MgZnF4 in I41md was studied in GLLB-SC (remark: doubtful), where its hole mass (harmonic mean over directions) equals 2.952 m_e.
Within PBEsol, a substitutional sulfur impurity at the iodine site (3-fold site) in Cr5P4I4 in P3m1, No. 156 (site fraction 1/8) is found to have a density of states within about 0.4 eV of the Fermi level of 0.376 states/eV per atom, a spin polarisation near the Fermi level of 32.89 %, a net spin moment of the cell of 24.44 μB and a largest spin moment on one atom of 2.408 μB.
C substituting for N (next to 6 Ti) in Ti2NbN3 in P-3m1 (1 in 12) was studied in PBE, where its lattice constant a equals 3.039 Å, its lattice constant c equals 7.540 Å, its mean distance from the doped site to its 6 nearest neighbours equals 2.126 Å and its change in volume per atom equals 0.490 %.
A neutral gallium-on-aluminum antisite defect (site 2 of 2) in ordered Ga0.4Al0.6P in Imm2, No. 44 (relative to the pure elements, supercell of 30 atoms) was studied in PBEsol, where its defect formation energy equals 0.3 eV.
A neutral germanium-on-hafnium antisite defect in Hf2ZrGeO8 in P2/m, No. 10 (relative to the pure elements, supercell of 24 atoms) was studied in MACE-MPA-0 (machine-learned potential), where its defect formation energy equals 6.3 eV.
Within RPBE, ordered Cs0.25Rb0.75O in C2, No. 5 is found to have an energy of formation of -1.0 eV/atom.
Within SevenNet-0 (machine-learned potential), Co3Al8 in C2/m, No. 12 is found to have a lowest optical phonon at the zone centre (negative if imaginary) of 87.16 cm⁻¹.
The (100) surface of In2BAs3 in Imm2 (7.8 Å film) was studied in r2SCAN, where its ionization energy equals 5.0 eV.
The (11-20) surface of MgCdZnTe3 in P3m1 (9.1 Å film) was studied in PBE+D3, where its ionization energy equals 5.5 eV.
Ge substituting for Al (site 4 of 4) in Al4Se3S in P3m1 (1 in 16) was studied in r2SCAN+D3(BJ)-ATM, where its calculated widest gap near the Fermi level equals 1.115 eV and its calculated gap between filled and empty levels equals 0.000 eV.
Within PET-OMat-S (machine-learned potential), a neutral vacancy on the rubidium sublattice in CsRbClI in P4mm, No. 99 (relative to the pure elements, supercell of 32 atoms) is found to have a defect formation energy of 2.6 eV.
The (10-10) surface of wurtzite MgTe in P63mc (4.0 Å film) was studied in LDA, where its calculated band gap equals 2.8 eV. Experiment gives bulk MgTe (β, wurtzite, P63mc) a band gap of 3.49 eV (direct).
Within PBEsol, a substitutional niobium impurity at the tantalum site (12-fold site) in Ta3W4Mo in Pmm2, No. 25 (8.33% Nb doping) is found to have a density of states within about 0.4 eV of the Fermi level of 0.769 states/eV per atom.
a NbTiO4(100) slab in I-4m2, No. 119 (3.9 Å slab) was studied in PBEsol, where its surface energy equals 0.6 J/m2.
Within PW91, InGaBi2 in P42/nmc (remark: doubtful: it includes the strain energy of another functional's geometry) is found to have an energy of formation of 0.0 eV/atom.
A free-standing 2D crystal of ordered TlCl0.5I0.5 in Amm2, No. 38 (2-layer-thick film) was studied in HSE06@PBE (remark: doubtful), where its electron affinity equals 3.0 eV.
Within MACE-MPA-0 (machine-learned potential), Pb2ZrTiO6 (PZT 50/50) in P4/mmm, No. 123 is found to have a shear modulus (Hill average) of 78.98 GPa, a Young's modulus (Hill average) of 204.6 GPa, an elastic constant C11 of 272.3 GPa, an elastic constant C12 of 122.6 GPa, an elastic constant C13 of 105.8 GPa and an elastic constant C33 of 283.2 GPa. Experiment gives PbZr0.5Ti0.5O3 (alloy) a shear modulus of 30 GPa (ceramic, sample possibly porous).
Ca2Mg2HfScGe4 in Amm2, No. 38 was studied in PET-OMat-S (machine-learned potential), where its shear modulus (Hill average) equals 49.07 GPa, its Young's modulus (Hill average) equals 118.3 GPa, its highest zone-centre vibration of the computed cell equals 274.4 cm⁻¹ and its energy of mixing from CaMgHfGe2 and CaMgScGe2 in the Cmmm structure equals -3.023 meV/atom.
A (110) surface slab of AlSb (aluminum antimonide) (approx. thickness 9 Å, As instead of the outermost Sb) was studied in HSE06@PBE, where its calculated band gap equals 1.4 eV.
Within RPBE+D3, CdO in F-43m is found to have a calculated band gap of 0.0 eV. Measurements on CdO (Fm-3m) find an optical gap of 2.29 eV (polycrystal, direct, Burstein-shifted, electron concentration 0.9 to 1.6e20 cm-3, photocurrent quantum yield spectra).
Within optB86b-vdW, C54 TiSi2 in Fddd (remark: doubtful: it includes the strain energy of another functional's geometry) is found to have an energy of formation of -0.6 eV/atom. In experiments on TiSi2 (Fddd), the formation enthalpy is -170 kJ/mol (give or take 0.029, by high-temperature calorimetry).
Within PBE+D3(BJ), a beta-diantimony tetroxide(001) slab (6.5 Å slab) is found to have a work function of 4.8 eV.
a TaMo2(100) slab in Fmmm, No. 69 (7.9 Å slab) was studied in PET-OMat-S (machine-learned potential), where its surface energy equals 3.2 J/m2.
Within r2SCAN+D3(BJ), a neutral vacancy on the hydrogen sublattice (next to 6 H, 3 Hf and 1 Zr) in ordered Hf0.5Zr0.5H2 in Imma, No. 74 (relative to the pure elements, supercell of 24 atoms) (remark: doubtful: it includes the strain energy of another functional's geometry) is found to have a defect formation energy of 0.8 eV.
Within LDA, a substitutional antimony impurity at the tin site (next to 6 As) in ordered SnAs0.75P0.25 in Pm-3m, No. 221 (site fraction 1/16) is found to have a density of states within about 0.4 eV of the Fermi level of 0.345 states/eV per atom.
A (001)-oriented surface of Fe (iron) in Im-3m, No. 229 (13.8 Å slab) was studied in LDA, where its surface energy equals 3.4 J/m2. In the lab, Fe (δ, Im-3m) shows a mean surface energy of 1.91 J/m² (at melting point, in argon, zero creep).
The (001) surface of W2MoSi6 in C2/m (8.9 Å film) was studied in revPBE, where its work function equals 4.0 eV.
A sheet of WMoSSe3 in Pmn21 (3 layers) was studied in HSE06@PBE, where its calculated band gap equals 1.3 eV.
a CsRbSnF6(11-20) slab in P3m1, No. 156 (12.4 Å slab) was studied in revPBE, where its ionization energy equals 7.7 eV.
a θ-tantalum mononitride(11-20) slab in P-6m2, No. 187 (8.9 Å slab) was studied in PET-MAD-S 1.6 (machine-learned potential), where its surface energy equals 3.3 J/m2.
A substitutional lead impurity at the lithium site in B1 lithium chloride (site fraction 1/16) was studied in LDA (remark: doubtful: it includes the strain energy of another functional's geometry), where its substitution energy equals 5.5 eV.
Within PBEsol, CoNi2Si6 in P-3m1, No. 164 is found to have a volume of 13 Å³/atom.